Simulation summary

tin(II) thiocyanate (Sn(SCN)2) (P-1)
functional: DFT-HSE06
electron complexity factor (HSE06): 1.4
HSE06 electron effective mass along the lightest direction: 0.75 mₑ
maximum eigenvalue of the electron effective mass tensor at the HSE06 level: 5.28 mₑ
minimum vertical separation between the two lowest conduction bands near the CBM (HSE06): 0.52 eV
assured electron complexity factor (HSE06): 1.4
assured HSE06 electron DOS effective mass: 1.79 mₑ

AlSb2Te2BrCl4 (C2/c)
functional: DD-RSH-CAM with spin-orbit coupling
calculated electronic band gap: 1.30 eV

Hf3RhO (Cmcm)
functional: fully quasi-harmonic phonons in HSE06 (with r2SCAN's k-mesh correction)
αV/3 (300 K, full QHA, HSE06): 11.6 ppm/°C

NdBr2Cl (100) surface (Pm)
functional: r2SCAN+rVV10
surface formation energy: 0.24 J/m²

MnAu5 (Pmmn)
functional: DFT-r2SCAN
theoretical density: 16.71 g/cc
energy relative to competing phases: 13 meV per atom
cohesive energy (E_coh): 3.52 eV/atom
density of states at the Fermi level: 0.26 per eV per atom

LaNi4Pt (Cmmm)
functional: DFT-r2SCAN
theoretical density: 10.58 g/cc
energy relative to competing phases: -22 meV per atom
cohesive energy (E_coh): 5.15 eV/atom
density of states at the Fermi level: 0.68 per eV per atom

SrCuBi (P6_3/mmc)
functional: r2SCAN+rVV10
theoretical density: 7.34 g/cc
energy relative to competing phases: 40 meV per atom
cohesive energy (E_coh): 3.51 eV/atom
density of states at the Fermi level: 0.01 per eV per atom

Mn3Ga2Al (103) surface (P4/mmm)
functional: DFT-r2SCAN
work function: 4.57 eV

Cd6MnO8 (Fm-3m)
functional: DFT-r2SCAN
net magnetic moment μ: 0.00 μB per atom

Y5Al2O2 (Imma)
functional: DFT-r2SCAN
ΔEf: -1.56 eV/atom

M'-type yttrium tantalate
functional: DFT-HSE06
average volume per atom: 12.3 A^3/atom
experiment: volume 12.22 Å³/atom (diffraction)

Zr4ZnSi (P4/mcc)
functional: DFT-r2SCAN
theoretical density: 6.42 g/cc
energy relative to competing phases: 23 meV per atom
cohesive energy (E_coh): 5.31 eV/atom
density of states at the Fermi level: 0.97 per eV per atom

BaLuAgSe3 (Cmcm)
functional: a photodiode's simulation (drift-diffusion, with HSE06's gap and carriers and r2SCAN+rVV10's spectrum)
remark: for evenly absorbed light, since the calculation absorbs none
photodetector bandwidth: 2.98 GHz
photodiode saturation current density: 891.0 A/cm²

LiTaTeO6 (P-31c)
functional: DD-RSH-CAM with spin-orbit coupling
calculated electronic band gap: 5.19 eV

CaLaZn10 (P6/mmm)
functional: DFT-r2SCAN
ΔEf: -0.30 eV/atom

SmNi2As2 (I4/mmm)
functional: DFT-r2SCAN
remark: 4f moments left out
net magnetic moment μ: 0.00 μB per atom

Ca4Se3 (R-3m)
functional: the RPA on formation and cohesion (on r2SCAN's orbitals)
RPA-calculated E_form: -1.91 eV/atom
atomisation energy per atom within the random phase approximation (RPA): 3.81 eV/atom

ScPtAl (Pnma)
functional: Ziman's formula (on r2SCAN's electron-phonon coupling, with PBEsol's spin-orbit correction)
r2SCAN phonon-limited temperature coefficient of resistivity α at 300 K with any correction for spin-orbit coupling: 0.367 % per K

K2Ni12As7 (P-6)
functional: DFT-r2SCAN
theoretical density: 7.35 g/cc
cohesive energy (E_coh): 3.96 eV/atom
density of states at the Fermi level: 0.61 per eV per atom

RbCu2TaSe4 (Ama2)
functional: a fit to the RPA's screening (on r2SCAN's bands)
range-separation parameter: 1.22 Å⁻¹

γ-magnesium orthogermanate
functional: derived from AMSET without the carriers' screening of phonons (r2SCAN's bands fitted to HSE06's, with spin-orbit coupling), and from the phonons' Boltzmann equation (r2SCAN)
figure of merit zT at 900 K and optimal electron doping, with κl scaled from its 300 K value: 0.0186

V2MnB2 (P4/mbm)
functional: DFT-r2SCAN
bulk modulus K: 297 GPa

copper metavanadate (CuV2O6) (P-1)
functional: HSEsol
remark: the magnetic order is undecided
largest local moment: 0.75 Bohr magnetons
net magnetization: 0.10 T
energy of the lowest non-ferromagnetic order relative to the ferromagnetic state: 0.0 meV per magnetic atom
experiment: ordered moment 0.7 μB (triclinic, for Cu, 0 K, powder neutron diffraction with NMR extrapolation)

HfSnO4 (Cmmm)
functional: r2SCAN+U
average volume per atom: 12.3 A^3/atom

Ag2SiS3 (P2_1/c)
functional: r2SCAN+rVV10 with independent particles and HSE06's gap, at 589 nm
refractive-index anisotropy Δn at 589 nm (when below the direct energy gap): 0.063
index of refraction at λ = 589 nm (if hν is below the direct bandgap): 2.56

bismuth orthoborate (BiBO3) (P2_1/c)
functional: DFT-HSE06
lattice thermal conductivity (LTC) along the highest-LTC direction, HSE06-BTE, 300 K: 2.35 W/(m·K)

Ta9VO25 (I-4)
functional: DFT-r2SCAN
remark: without LO-TO splitting
maximum zone-center phonon frequency (no LO-TO splitting): 1030 cm⁻¹

AgV2O6 (P-1)
functional: Meep, on r2SCAN with the gap of HSE06
wire-grid PER at 248 nm: 42.0 dB
TM transmittance of the wire-grid polarizer at 248 nm: 43 %

PtZnGe (F-43m)
functional: DFT-r2SCAN
net magnetic moment μ: 0.00 μB per atom

Ba3CeTe7 (Imm2)
functional: r2SCAN+rVV10
average volume per atom: 37.8 A^3/atom

Ga4SnO8 (C2/m)
functional: DFT-r2SCAN
κph,a (300 K, r2SCAN BTE): 8.95 W/(m·K)
κph(300 K) parallel to b from the Peierls–Boltzmann equation at the r²SCAN level: 20.32 W/(m·K)
lattice thermal conductivity along the c axis at 300 K (BTE, r2SCAN): 12.03 W/(m·K)
MFP below which phonons contribute 50% of κ_lat at 300 K (r²SCAN, BTE): 56.4 nm
mean κ_lat at 300 K with no phonon–isotope scattering (r2SCAN phonon BTE): 13.99 W/(m·K)
4-phonon to total scattering rate ratio for heat-carrying modes (phonon BTE, r2SCAN, 300 K): 5.0 %

CuPtSbS3 (P212121)
functional: DFT-r2SCAN
r2SCAN λep at a hole doping of 0.1 h⁺/atom: 0.49
logarithmic average phonon frequency ω_log at 0.1 holes per atom in r2SCAN: 12.0 meV
superconducting critical temperature Tc at a hole doping of 0.1 per atom (anisotropic theory, r2SCAN): 1.4 K
r2SCAN-calculated critical temperature for superconductivity at a hole doping level of 0.1 per atom: 1.2 K